r2SCAN gives AgAlSnSe4 (Imma) an a-axis lattice constant of 7.698 Å, a b of 7.950 Å, a c-axis lattice parameter of 11.02 Å, a crystallographic density D_x of 5.609 g/cm3, an average distance from each atom to its closest neighbor of 2.602 Å and a mean separation ⟨d⟩ between silver and its 4 closest neighbors of 2.597 Å.

mTASK gives Mg2PtSn (P63/mmc) a mean density of states in a window of roughly ±0.2 eV centred on E_F of 0.153 states/eV per atom.

rev-vdW-DF2 gives a (101) film of Zr4GaSi (about 8 Å thick (on the ordered crystal's own axes)) a mean density of states in a window of roughly ±0.2 eV centred on E_F of 0.937 states/eV per atom.

HSE06 gives cesium hydride (10-10) (P6_3/mmc) (18.6 Å film) an ionization potential (IP) of 2.7 eV.

HSE06 predicts that ordered Cs0.4Li0.6At (C2/m) has a calculated band-gap energy of 3.7 eV.

PBEsol gives Ni2AgAl3 (110) (P4/mmm) (4.1 Å film) a work function of 4.6 eV.

PBEsol gives an arsenic-for-bismuth substitution in NaMnBi (P4/nmm) (1 in 8) a substitutional energy of -0.9 eV.

r2SCAN predicts that VPt3 (0001) (P6_3/mmc) (6.7 Å film) has a work function of 5.4 eV.

rVV10 predicts that a sheet of arsenic selenide (P-3m1) (2 layers) has a calculated band-gap energy of 0.5 eV. As measured, bulk As2Se3 (amorphous) has an optical gap of 1.8 eV (approximate).

TASK predicts that Ga substituting for Ni (next to 3 Co, 3 Cu and 6 Ni) in CoNiCu2 (P3m1) (12.5% Ga) has a mean density of states in a window of roughly ±0.4 eV centred on E_F of 0.618 states/eV per atom, a spin polarisation near the Fermi level of -48.46 %, a total spin magnetic moment of the cell of 16.69 Bohr magnetons and a maximum local spin moment of 1.899 Bohr magnetons.

PBEsol gives Li3Ce2C4O12F (P63/mmc) (remark: doubtful) a mean density of states in a window of roughly ±0.4 eV centred on E_F of 0.620 states/eV per atom.

HSE06 predicts that BaY2O4 (Fd-3m) has a cell volume per atom of 18 Å3/atom.

PBEsol gives Ti2VSn (P4/mmm) a formation energy per atom of -0.3 eV/atom.

LDA predicts that a bromine-for-tellurium substitution in Y5Te (P4/mmm) (1 in 4) has a mean density of states in a window of roughly ±0.4 eV centred on E_F of 1.392 states/eV per atom.

SG4 gives CsPbAs (010) (R3m) (6.5 Å film) a conduction band minimum below the vacuum level of 2.3 eV.

r2SCAN gives a neutral thallium interstitial in HgTl2F2 (I4/mmm) (25-atom cell, from the pure elements) a ΔE_f of 1.2 eV.

r2SCAN+SOC gives WMo2Ge4Si2 (110) (Fmm2) (8.0 Å film) a mean density of states in a window of roughly ±0.2 eV centred on E_F of 0.451 states/eV per atom.

SCAN+rVV10 gives an indium-for-palladium substitution in BaLa2PdO5 (P4/mbm) (1 in 4) a total spin magnetic moment of the cell of 1 Bohr magnetons and a maximum local spin moment of 0.693 Bohr magnetons.

r2SCAN+SOC gives Sb substituting for Se (site 4 of 6) in a sheet of PdZrWSe6 (1 in 18) (remark: doubtful: it includes the strain energy of another functional's geometry) a substitutional energy of 0.6 eV.

HSE06 predicts that a neutral hafnium-on-indium antisite in Hf6PdIn2 (P-62m) (27-atom cell) has a mean density of states in a window of roughly ±0.4 eV centred on E_F of 0.644 states/eV per atom.

HSE06 predicts that Ni2Cu3Al5 (Cm) has a mean density of states in a window of roughly ±0.4 eV centred on E_F of 0.224 states/eV per atom.

r2SCAN predicts that a neutral oxygen vacancy defect (4-fold site) in BaMnS2O8 (P321) (36-atom cell) has an average outward displacement of the defect's nearest neighbors of -0.170 Å and a largest atomic shift in the host crystal of 0.170 Å.

HSE06 predicts that a neutral Au vacancy in ZrRhPdAu (Pmmm) (32-atom cell, from the pure elements) (remark: doubtful: it includes the strain energy of another functional's geometry) has a ΔE_f of 1.8 eV.

r2SCAN+SOC predicts that the (100) surface of CuHfP2 (P4/nmm) (10.6 Å film) has a surface energy per unit area of 1.4 J/m^2.

r2SCAN+rVV10 predicts that Cs4RhO4 (I4/m) (remark: not the ground state) has a maximum local spin moment of 1.469 Bohr magnetons.

HISS predicts that hexagonal lithium peroxide (P6_3/mmc) has a calculated largest eigenvalue gap in the neighborhood of the Fermi level of 6.101 eV and a calculated E_LUMO − E_HOMO of 6.101 eV. Experiment gives it an optical gap of 3.0 eV (powder, 295 K, UV/Vis diffuse reflectance).

PBEsol predicts that Ni2AuIn2 (P4/mbm) has a cell volume per atom of 16 Å3/atom.

MS0 gives Hf3Sn5B4N4 (Cm) (remark: doubtful: it includes the strain energy of another functional's geometry) a formation energy per atom of -0.1 eV/atom.

v2-sregTM predicts that CaLa2Te3 (10-10) (P-3m1) (15.5 Å film) has a mean density of states in a window of roughly ±0.2 eV centred on E_F of 0.645 states/eV per atom.

PBEsol predicts that RhCo (100) (I4_1/amd) (5.4 Å film) has a surface energy per unit area of 2.9 J/m^2.

MACE-MPA-0 (machine-learned potential) predicts that NbRu2RhAl2 (P4mm) has a cell volume per atom of 14 Å3/atom.

PBEsol+SOC predicts that PdNi3 (10-10) (R-3m) (3.7 Å film) has a magnetic moment per atom of 0.6 μ_B/atom.